Within DFT-r2SCAN, Hf3Rh6Zn2Ga in Immm (at 15 GPa) (remark: without LO-TO splitting) is found to have a highest optical phonon frequency at Γ of 237 1/cm.
Within DFT-HSE06, LiK3S2 in P-4m2, #115 is found to have a volume of 30 Å³/atom.
WNi3 in I4/mmm was studied in MACE-MPA-0 (machine-learned potential), where its elastic tensor component C44 equals 141.9 GPa, its Poisson's ratio (Voigt–Reuss–Hill average) equals 0.313, its longitudinal acoustic velocity (polycrystalline average) equals 5.665 km/s, its shear sound speed (polycrystalline) equals 2.956 km/s and its ΘD (elastic) equals 429.5 K.
Within PET-OMat-S (machine-learned potential), GaAlB2Sb4 in Pmm2, #25 (+3% biaxial strain in (001), no Poisson relaxation) (remark: without LO-TO splitting) is found to have a highest optical phonon frequency at Γ of 471 1/cm.
In3SnGe2Sb3 in R3, #146 was studied in PBEsol+D3(BJ), where its calculated bandgap energy equals 0.0 eV.
YAuSTe in R-3m, #166 was studied in DFT-r2SCAN, where its average electron effective mass equals 0.52 m0.
Within revPBE0+SOC, Pb2PtS6 in C2/m, #12 is found to have a calculated smallest direct gap of 1.077 eV.
Within DFT-r2SCAN, Mg2NiCu in Fm-3m, #225 (remark: without LO-TO splitting) is found to have a highest optical phonon frequency at Γ of 309 1/cm.
Cu2CdGeSSe3 in Cm, #8 (at 2 GPa) was studied in DFT-r2SCAN, where its unit-cell edge length a equals 7.987 Å, its unit-cell parameter b equals 8.009 Å, its unit-cell parameter c equals 6.691 Å, its theoretical density equals 5.584 g/cc and its average nearest-neighbor distance ⟨dNN⟩ equals 2.335 Å.
Within DFT-r2SCAN, SrCoO6Br in P312, #149 is found to have a total (electronic + ionic) dielectric constant of 10.
Within optB86b-vdW, CaInGe in C2/m, #12 is found to have a density of electronic states g(E) within roughly 0.2 eV on either side of the Fermi level of 0.306 states/eV per atom.
Within evGW0@PBEsol, CsKAuBi in Ama2, #40 is found to have a calculated bandgap energy of 1.6 eV.
AgTi in P-6m2 was studied in DFT-PBEsol, where its volume equals 17 Å³/atom. As measured, AgTi (P4/mmm) has a volume of 17.17 Å³/atom (diffraction).
Within DFT-PBEsol, Sn6SiO8 in F-43m, #216 is found to have a formation energy from the elements of -1.6 eV/atom.
Ti4N in Pm-3m, #221 was studied in DFT-PBEsol, where its density of electronic states g(E) within roughly 0.4 eV on either side of the Fermi level equals 0.978 states/eV per atom.
Within PET-OMat-S (machine-learned potential), Ba2Pt2Zn in Immm, #71 is found to have a bulk elastic modulus of 51 GPa.
Within PET-OMat-S (machine-learned potential), Be2Zn2STe3 in Pm, #6 is found to have a volume of 24 Å³/atom.
Within evGW0@PBEsol, AgHS in Aem2, #39 ((100)-plane biaxial strain: -0.75%) is found to have a calculated bandgap energy of 3.3 eV.
Within r2SCAN+D3(BJ), RbLiCl2 in P4/nmm, #129 is found to have a volume of 25 Å³/atom.
sinoite (Si2N2O) (-4.5% biaxial strain in (010), no Poisson relaxation) was studied in DFT-r2SCAN, where its strain energy per atom equals 53.79 meV per atom and its avg. in-plane stress (+ = tension) equals -16.58 GPa.
Hf2Zr2O in P4/mmm, #123 was studied in DFT-r2SCAN, where its volume equals 18 Å³/atom.
SrCd5Se6 in C2/m, #12 was studied in DFT-PBEsol, where its bulk elastic modulus equals 61 GPa.
Within optPBE-vdW, AgTlI2 in I4/mcm (at 2 GPa) is found to have a volume of 33 Å³/atom. Measurements on AgTlI2 (I4/mcm) at ambient pressure find a volume of 33.30 Å³/atom (diffraction).
WMo2S2Se4 in Cm, #8 (ε_[010] = -1.2%, uniaxial) was studied in r2SCAN+D3(BJ), where its softest optical mode frequency at q = 0 (negative if unstable) equals 96.39 1/cm.
Cs5AuO2Se in P4/mmm, #123 was studied in SevenNet-l3i5 (machine-learned potential), where its elastic tensor component C44 equals 3.00 GPa, its Poisson's ratio (Voigt–Reuss–Hill average) equals 0.364, its longitudinal acoustic velocity (polycrystalline average) equals 2.449 km/s, its shear sound speed (polycrystalline) equals 1.133 km/s and its ΘD (elastic) equals 111.9 K.
Within PET-MAD-S 1.6 (machine-learned potential), B1 SrTe is found to have a volume of 37 Å³/atom.
Within DFT-r2SCAN, K2PtSe2 in Immm, #71 (+2.25% [100]/[010] shear strain) is found to have a softest optical mode frequency at q = 0 (negative if unstable) of 65.43 1/cm, an average high-frequency dielectric constant of 5.507 and a n∞ (orientational average) of 2.347.
Within DFT-PBEsol, Ir3InAl2 in P4/mmm, #123 is found to have a volume of 14 Å³/atom.
Ca3GeO5 in P-43m, #215 was studied in HSE12, where its average electron effective mass equals 0.42 m0.
Within DFT-r2SCAN, NiZnTe in F-43m is found to have a volume of 18 Å³/atom.
hexagonal InGaO3 (under uniaxial strain of -2.25% in the [11-20] direction, other dimensions fixed) was studied in DFT-PBEsol, where its softest optical mode frequency at q = 0 (negative if unstable) equals 81.88 1/cm, its average high-frequency dielectric constant equals 4.507 and its n∞ (orientational average) equals 2.123.
CaNiF6 in R-3, #148 (ε_[1-100] = +1.5%, uniaxial) was studied in PET-MAD-S 1.6+D3(BJ) (machine-learned potential), where its strain energy per atom equals 0.191 meV per atom and its σ (uniaxial, tension positive) equals 0.340 GPa.